With PET-MAD-S 1.6 (machine-learned potential), we obtain for NbW2MoSi8 [#10] (remark: without LO-TO splitting) a top zone-centre optical mode of 416 cm^-1.
With PBEsol, we obtain for NiAs-type cobalt monoarsenide an average volume per atom of 13.2 Å^3/atom. When CoAs (Cmcm) is measured, the volume is 13.43 Å³/atom (diffraction).
With LDA, we obtain for Cs2PtC2 [#164] (remark: doubtful: it includes the strain energy of another functional's geometry) a ΔH_f of -0.04 eV/atom.
Calculations on potassium metaniobate [#221] with PBE yield an average volume per atom of 13.0 Å^3/atom. When KNbO3 (P4mm) is measured, the volume is 12.98 Å³/atom (diffraction).
Calculations on HfGeSi2O8 [Pm] with PBE yield an average volume per atom of 9.6 Å^3/atom.
With PET-OMat-S (machine-learned potential), we obtain for LiYTe2 [#160] a softest optical mode frequency at q = 0 (negative if unstable) of 20.96 cm^-1.
With LDA, we obtain for HfPdTe4 [#164] a density of states within about 0.2 eV of the Fermi energy of 0.328 states/eV per atom.
Calculations on Ti2VSnSe8 [#164] (-3.6% biaxial strain in the (0001) plane) with LDA yield a density of states within about 0.4 eV of the Fermi energy of 0.447 states/eV per atom, a degree of spin polarisation around E_F of 7.39 % and a highest spin moment of any atom of 0.620 μB.
Calculations on Li3CaMnAs3 [#148] with PET-OMat-S (machine-learned potential) yield a softest optical mode frequency at q = 0 (negative if unstable) of 85.87 cm^-1.
With RPBE, we obtain for Ti4IrCu3 [P4/mmm] (remark: without LO-TO splitting) a top zone-centre optical mode of 275 cm^-1.
Calculations on wurtzite BeTe [P63mc] (+1.5% uniaxial strain along [11-20], other dimensions held) with PBEsol yield a softest optical mode frequency at q = 0 (negative if unstable) of 65.38 cm^-1 and an ε_∞ (isotropic average) of 7.461. In experiments on unstrained BeTe (zinc blende, F-43m), the electronic permittivity is 7 (298 K, infrared reflection).
Calculations on a 2D form of ordered Cd0.75Zn0.25F2 with AM05 yield an EA of 4.61 eV.